{"formula": "monoclinic W3MoSe3Te5", "sg": "Pm", "xc": "r²SCAN", "DOS near E_F (about ±0.4 eV) [states/eV per atom]": 0.222}
{"formula": "cubic perovskite potassium niobium oxide", "case": "-2.4% [111] uniaxial strain", "xc": "rev-vdW-DF2", "remark": "doubtful", "hole eff. mass (directional harmonic avg.) [m_0]": 1.487}
{"formula": "cubic Be2Ge", "sg": "Fm-3m", "case": "(110) biaxial strain, ε = +2.25%", "xc": "GGA-PBEsol", "cell volume per atom [A^3/atom]": 13.1}
{"formula": "hexagonal TiCoGe", "sg": "P-62m", "xc": "GGA-PBE", "remark": "doubtful: it includes the strain energy of another functional's geometry", "ΔE_f [eV per atom]": -0.58}
{"formula": "L12 Pt3Ga", "sg": "Pm-3m", "xc": "LDA", "frequency of the lowest Γ-point optical mode (negative values denote imaginary frequencies) [cm-1]": 95.41}
{"formula": "monoclinic ordered Ge2.5Si0.5N4", "sg": "Pm", "case": "(100) biaxial strain, ε = -2%", "xc": "r²SCAN", "calculated minimum direct band gap [eV]": 3.136}
{"formula": "tetragonal Pt6PbSb", "sg": "P4/mmm", "case": "+1.5% [110] uniaxial strain", "xc": "GGA-PBE", "DOS near E_F (about ±0.2 eV) [states/eV per atom]": 0.527, "strain-induced change in total energy [meV atom⁻¹]": 0.915, "longitudinal stress in uniaxial tension (+) or compression (−) [GPa]": 0.858}
{"formula": "otavite (cadmium(II) carbonate)", "case": "(0001) biaxial strain, ε = +1.5%", "experimental value": "unstrained CdCO3 (R-3c): volume 11.39 Å³/atom (diffraction)", "xc": "GGA-PBEsol", "cell volume per atom [A^3/atom]": 11.6}
{"formula": "hexagonal ZnTe (zinc telluride)", "sg": "P63mc", "case": "+1.5% [11-20] uniaxial strain", "experimental value": "unstrained ZnTe (F-43m): electron mass 0.13 m_e", "xc": "GLLB-SC", "electron effective mass m* [m_0]": 0.11}
{"formula": "Ba2MnCrO6", "sg": "P4/mmm", "xc": "GGA-PBE", "remark": "not the ground state", "net magnetic moment μ [μ_B/atom]": 0.50}
{"formula": "rhombohedral ordered Ba0.5Sr0.5O", "sg": "R-3m", "case": "(0001) biaxial strain, ε = -4.5%", "xc": "PBEsol+D3(BJ)", "frequency of the lowest Γ-point optical mode (negative values denote imaginary frequencies) [cm-1]": 78.61, "mean clamped-ion dielectric constant": 4.254}
{"formula": "monoclinic GeSn2N4", "sg": "P21/m", "case": "-1.5% [001] uniaxial strain", "xc": "GGA-PBEsol", "electron effective mass m* [m_0]": 0.13}
{"formula": "Ge5Si3", "sg": "Cm", "case": "-2% uniaxial strain along [010]", "xc": "AM05", "cell volume per atom [A^3/atom]": 21.7}
{"formula": "orthorhombic Ti2CdSi", "sg": "Pmmm", "case": "+1.8% shear deformation between [010] and [100]", "xc": "r²SCAN", "calculated VBM–CBM gap [eV]": 0.00}
{"formula": "orthorhombic ordered WS0.5Se1.5", "sg": "Pmn21", "case": "(001) biaxial strain, ε = -1.5%", "xc": "PBE0@PBE", "calculated minimum direct band gap [eV]": 2.189}
{"formula": "orthorhombic NiFeTiO5", "sg": "Amm2", "xc": "HSE", "calculated VBM–CBM gap [eV]": 0.00}
{"formula": "In2GaAlAs4", "sg": "Pmm2", "case": "-2.4% biaxial strain in the (100) plane", "xc": "GGA-PBEsol", "remark": "doubtful: the gap is so narrow that the bands may be inverted", "hole eff. mass (directional harmonic avg.) [m_0]": 0.063}
{"formula": "trigonal ordered Hf0.5Zr0.5Se2", "sg": "P-3m1", "case": "(0001) biaxial strain, ε = +0.75%", "xc": "PET-OMat-S+D3(BJ) (machine-learned potential)", "cell volume per atom [A^3/atom]": 24.6}
{"formula": "trigonal TaWS3Se", "sg": "P3m1", "xc": "PBE+D3(BJ)", "a-axis length [angstrom]": 3.256, "cell length c [angstrom]": 12.23, "mass density [g/cm^3]": 7.983, "mean nearest-neighbour (NN) spacing [angstrom]": 2.458, "d_min(Ta–first shell) [angstrom]": 2.442, "largest Ta–ligand distance in the first coordination shell [angstrom]": 2.576}
{"formula": "ZnSnN2", "sg": "P3m1", "xc": "GGA-PBE", "ΔE_f [eV per atom]": 0.16}
{"formula": "trigonal Cs2PdC2", "sg": "P-3m1", "xc": "HSE06@PBE", "calculated minimum direct band gap [eV]": 2.794}
{"formula": "Ga5Al2P2As5", "sg": "R3m", "xc": "GFN1-xTB (tight binding)", "Voigt–Reuss–Hill shear modulus [GPa]": 31.73, "polycrystalline Young's modulus (Hill) [GPa]": 81.00, "c11 [GPa]": 109.1, "c12 [GPa]": 39.83, "c13 [GPa]": 32.72, "c33 [GPa]": 114.9}
{"formula": "CuAu-ordered In0.5Ga0.5Sb", "case": "+3.6% shear deformation between [110] and [001]", "xc": "GGA-PBE", "strain-induced change in total energy [meV atom⁻¹]": 3.910, "τ_shear [GPa]": 1.039}
{"formula": "Cd6S2Se3Te", "sg": "P31m", "case": "+2.4% uniaxial strain along [0001], other dimensions held", "xc": "MACE-MPA-0 (machine-learned potential)", "strain-induced change in total energy [meV atom⁻¹]": 3.792, "longitudinal stress in uniaxial tension (+) or compression (−) [GPa]": 1.681}